compound; symmetry; system; functional; volume per atom [Å3/atom]; expt.
CdPbS2; P4/mmm, No. 123; at a pressure of 6 GPa; LDA; 20.8; -
Nb3Sn (niobium-tin); Pm-3m, No. 221; at a pressure of 3 GPa; PBE; 18.5; Nb3Sn (Pm-3n) at ambient pressure: volume 18.49 Å³/atom (diffraction)
Zn2SSe; R3m, No. 160; [0001] axis strained uniaxially by +1.6%; PBEsol; 21.0; -
Ge3N4 (germanium nitride); I-43d, No. 220; -; SevenNet-l3i5 (machine-learned potential); 11.6; -
alpha-iron; -; starting from a body-centered cubic lattice; PBEsol; 10.8; volume 11.78 Å³/atom (diffraction)
Ga3AlAsP2Sb; Amm2, No. 38; -; PET-OMat-S (machine-learned potential); 23.6; -
TiWO5; Amm2, No. 38; -1.2% biaxial strain parallel to (001); PET-OMat-S (machine-learned potential); 13.2; -
Zr5Al2C3; R-3m; -; PBEsol; 16.2; -